Calculated properties

1. K2Hg3Ge2Se8 (C2): PET-OMat-S (machine-learned potential) volume 31.8 Å³/atom [experimental value: K2Hg3Ge2Se8 (Aea2): volume 28.50 Å³/atom (diffraction)]